Simulation summary

In2Al2STe3 in P3m1, +2% biaxial strain in the (0001) plane by r²SCANh → calculated Eg^dir 1.097 eV
cubic PbCsCl3 in Pm-3m, [110] axis strained uniaxially by +3% by r²SCAN → calculated band-gap energy 2.4 eV
LaCdIn2Al4 in P4/mmm, +3% uniaxial strain along [110] by mBEEF → atomic volume 23 Å³/atom
Co5Al in P-62m, at 2 GPa by PBEsol → unit cell dimension a 4.281 angstrom, unit-cell edge length c 4.009 angstrom, density 8.395 g/cm³, average nearest-neighbor distance 2.453 angstrom, minimum first-shell coordination distance d_min of Al 2.472 angstrom, maximum first-shell bond length around aluminum 2.477 angstrom
ordered In0.5Al1.5BN3 in P3m1, 10 GPa by PBEsol → atomic volume 9 Å³/atom
ZnCo3Mn2 in P-3m1 by BEEF-vdW → atomic volume 12 Å³/atom
WNb2Ge2 in P4/mbm by HSEsol → density of states within about 0.2 eV of the Fermi energy 0.450 states/eV per atom
CuCo in Pmma by SevenNet-l3i5 (machine-learned potential) → bulk elastic modulus 196 GPa
InSr2 in P-62m by WC → bulk elastic modulus 25 GPa
NiPt2Zr3Si3 in Imm2 by SCAN → electron effective mass 1.00 m₀
Al4Pt5PdSr2 in Cmmm by r²SCAN → atomic volume 18 Å³/atom
ordered La2GeS0.5Se0.5 in Cmmm by PBEsol → atomic volume 28 Å³/atom
Ru6Cu2IrCo6 in Cm, -0.8% uniaxial strain along [001] by PBEsol (remark: not the ground state) → density of states within about 0.4 eV of the Fermi energy 1.338 states/eV per atom, near-EF spin polarization -11.94 %, largest local magnetic moment (spin contribution) 1.317 μB, energy relative to the unstrained structure 1.011 meV per atom, longitudinal stress in uniaxial tension (+) or compression (−) -3.493 GPa
In3Zr2Sc in Cmmm by MACE-MPA-0 (machine-learned potential) → frequency of the lowest Γ-point optical mode (negative values denote imaginary frequencies) 90.77 cm^-1
CdPb4Te5 in I4/mmm by HSE06 → calculated band-gap energy 0.7 eV
calcium ferrite-type Al2CaO4 in Pnma, -1.5% (001) biaxial strain by r²SCAN → atomic volume 9 Å³/atom [expt.: unstrained Al2CaO4 (P21/c): volume 12.76 Å³/atom (diffraction)]
La2PbTiO6 in R3 by RPA@r²SCAN → ΔEf -3.0 eV/atom
C6H6N2O4S in Cc, shear strain of +0.75% between the [001] and [010] directions by GLLB-SC (remark: doubtful) → harmonic mean of the directional hole effective masses 3.147 m₀
Ag2ScAsS4 in P2/m by PBEsol → atomic volume 18 Å³/atom
AuSi4Sb2 in C2/m, +2% (001) biaxial strain, out-of-plane dimension fixed by PBEsol → density of states within about 0.2 eV of the Fermi energy 0.395 states/eV per atom, energy relative to the unstrained structure 9.673 meV per atom, average in-plane stress (σxx + σyy)/2 (tensile > 0) 3.427 GPa
ZrSnSe3Te in Pm by rev-vdW-DF2 → density of states within about 0.2 eV of the Fermi energy 0.202 states/eV per atom
SiO2 in P6322, [0001] axis strained uniaxially by -1.6% by r²SCAN+D4 → atomic volume 16 Å³/atom [expt.: unstrained SiO2 (P3221): volume 12.55 Å³/atom (diffraction)]
OsAc2LiSe6 in Fm-3m by LDA → atomic volume 22 Å³/atom
AlTeS in P21/c, on the lattice of InTeS by HSE06 → calculated band-gap energy 0.0 eV